Calculated properties

According to DFT-LDA, NiClI (No. 160) (4 GPa) (remark: doubtful) has a volume of 19 Å³/atom.

At the SevenNet-0 (machine-learned potential) level, bcc bismuth shows a volume of 32 Å³/atom. Experimentally, Bi (R-3m) has a volume of 34.99 Å³/atom (4 K, diffraction).

At the SCAN level, CdMg4O5 (I-4m2) shows a volume of 13 Å³/atom.

According to optB88-vdW, NbMoSe2Te2 (No. 187) has a volume of 25 Å³/atom.

According to PBE+D3(BJ), Mg4H2O5 (No. 164) (+0.5% uniaxial deformation along [1-100]) has a volume of 9 Å³/atom.

According to r2SCAN+rVV10, ZrSnSSe3 (No. 156) (biaxially strained by -2.4% in the (0001) plane) has a volume of 24 Å³/atom.

According to PET-OMAD-S (machine-learned potential), Ga2AlN3 (No. 8) (biaxially strained by -1.5% in the (100) plane) has a volume of 11 Å³/atom.

According to DFT (PBEsol), LiMn2O3 (No. 15) (biaxially strained by +1% in the (100) plane) (remark: not the ground state) has a volume of 9 Å³/atom.

At the DFT (PBEsol) level, BaHfTi2O7 (No. 74) shows a volume of 12 Å³/atom.

According to DFT (PBE), Sc7InN8 (No. 12) (biaxially strained by +1% in the (010) plane) has a volume of 12 Å³/atom.

According to DFT (PBEsol), CaGa2 (No. 166) has a volume of 24 Å³/atom.

According to DFT (PBE), LuAuSn (No. 216) has a volume of 25 Å³/atom. As measured, LuAuSn (F-43m) has a volume of 23.58 Å³/atom (diffraction).

According to DFT (PBEsol), Co3Ni3Cd2N2 (No. 99) has a volume of 11 Å³/atom.

According to SevenNet-0 (machine-learned potential), InGaBi2 (P4/mmm) has a volume of 28 Å³/atom.

At the SevenNet-l3i5 (machine-learned potential) level, Sc2PbSnO6 (No. 123) shows a volume of 15 Å³/atom.

According to DFT (PBEsol), HfTi3O8 (No. 38) has a volume of 11 Å³/atom.

According to DFT-LDA, SnMgO2 (No. 99) has a volume of 17 Å³/atom.

At the GFN1-xTB (tight binding) level, Mo3SnS5Se3 (No. 156) (-3% uniaxial deformation along [11-20]) (remark: doubtful: it relaxed to a cell whose proportions differ from the given one's by over 8%) shows a volume of 18 Å³/atom.

At the rev-vdW-DF2 level, AlScN2 (No. 123) shows a volume of 10 Å³/atom.

At the PBE+D3(BJ) level, HfSe2 (P63/mmc) shows a volume of 24 Å³/atom.

According to DFT (PBEsol), YSc2InN4 (No. 25) (biaxially strained by +0.8% in the (001) plane) has a volume of 13 Å³/atom.

At the MACE-MPA-0 (machine-learned potential) level, YGe2TaO8 (No. 119) shows a volume of 12 Å³/atom.

According to r2SCAN meta-GGA, Ti3CN2 (No. 65) has a volume of 10 Å³/atom.

According to DFT (PBEsol), vanadium dioxide (No. 139) has a volume of 23 Å³/atom. When VO2 (P21/c) is measured, the volume is 9.79 Å³/atom (diffraction).